First-principles data

AuAsF4 in Cmmm, #65; PET-MAD-S 1.6+D3(BJ) (machine-learned potential) (remark: without LO-TO splitting); highest phonon wavenumber at q = 0 (without LO–TO splitting) 446 1/cm
Mn3SeTe2 in Imm2, #44, in the unit cell of Zn3SeTe2; DFT-PBEsol; total magnetic moment per atom 2.3 μB/atom
LuInGa2O6 in P-3m1, #164, biaxially strained by -2% in the (0001) plane; PBE+D3; strain energy per atom 8.229 meV per atom; mean in-plane normal stress in the tension-positive convention -5.657 GPa
Fe2CoNi in P4/mmm, #123; DFT-PBEsol; total magnetic moment per atom 1.9 μB/atom
Hf4SeS3Te4, sheet, -1% biaxial strain in its plane; DFT-PBEsol (remark: doubtful); workfunction 4.8 eV
Ag2CuPb in P-6m2, #187, P = 4 GPa; DFT-PBE; DOS within ~0.2 eV of E_F 0.337 states/eV per atom
K2PtF4 in Fmmm, #69; revPBE+U; calculated bandgap 0.0 eV
Pt6PbSb in P4/mmm, #123, +1.5% strain applied along the [110] axis; DFT-PBE; cell volume per atom 17 Å³ per atom
orthorhombic BaTiO3; DFT-PBEsol; density ρ 6.028 g/cm^3; average nearest-neighbour interatomic distance 2.070 angstrom; a 3.961 angstrom; b-axis lattice constant 5.684 angstrom; unit-cell edge length c 5.707 angstrom; minimum distance from Ti to any other atom 1.866 angstrom; vs experiment: a = 3.986, b = 5.674, c = 5.69 Å (diffraction, on the paper's own axes); BaTiO3 (P4mm): density = 5.9 g/cm³
HfSiO4 in I4_1md, #109; DFT-PBEsol (remark: without LO-TO splitting); highest phonon wavenumber at q = 0 (without LO–TO splitting) 893 1/cm; vs experiment: HfSiO4 (I41/amd): highest zone-centre phonon = 1022 cm⁻¹ (powder, Raman spectroscopy)
CdI2, 2D sheet, biaxial in-plane strain ε = -3%; HSE06@PBE; calculated direct gap E_g,dir 3.564 eV
Ta2WGeSi4 in Pmm2, #25; DFT-PBE; calculated bandgap 0.0 eV